Ni2AgZn (P4/mmm) was studied in DFT (PBEsol), where its average volume per atom equals 12 Å3/atom.

Within HSE06 hybrid DFT, Li3LuAs2 (C2/m) is found to have a calculated band gap Eg of 0.7 eV.

Cd2SnS2Te (P3m1) was studied in HSE06 hybrid DFT, where its calculated band gap Eg equals 1.0 eV.

Ca2MgPd2 (C2/m) was studied in HSE06 hybrid DFT, where its density of electronic states g(E) within roughly 0.4 eV on either side of the Fermi level equals 0.349 states/eV per atom.

Mg3HgZn4Se8 (P3m1) was studied in HSE06 hybrid DFT, where its calculated band gap Eg equals 1.5 eV.

Within r2SCAN meta-GGA, Sn4CGe3 (P-4m2) is found to have a formation energy of 0.4 eV/atom.

Within TM, Hf2CoN (Cmcm) (ε_[010] = -2.4%, uniaxial) is found to have a density of electronic states g(E) within roughly 0.2 eV on either side of the Fermi level of 0.636 states/eV per atom, an energy relative to the unstrained structure of 6.854 meV/atom and a σ (uniaxial, tension positive) of -6.738 GPa.

CaMgAu2 (P4/mmm) (+1.2% shear strain between [100] and [001]) was studied in r2SCAN meta-GGA (remark: without LO-TO splitting), where its highest Γ-point phonon frequency equals 242 cm⁻¹.

Ga4AsPSb2 (I-4) (ε_[100] = +0.5%, uniaxial) was studied in HSE06 hybrid DFT, where its c-axis lattice parameter equals 11.63 Å, its ρ_calc equals 5.206 g/cm^3, its average nearest-neighbour interatomic distance equals 2.467 Å, its minimum distance from Ga to its nearest neighbors equals 2.395 Å, its d_max from Ga to its first coordination shell equals 2.649 Å and its average Poisson strain equals -0.147 %.

CuAu2AsTe4 (I-42m) was studied in HSE06 hybrid DFT, where its formation energy equals 0.0 eV/atom.

Pt2Si (I4/mmm) was studied in vdW-DF-cx, where its calculated band gap Eg equals 0.0 eV.

Within GFN1-xTB (tight binding), silicon (P2_1/m) (6 GPa) is found to have a calculated band gap Eg of 0.3 eV. Measurements on Si (diamond cubic, Fd-3m) at ambient pressure find a band gap of 1.17 eV (0 K, literature experimental gap versus temperature).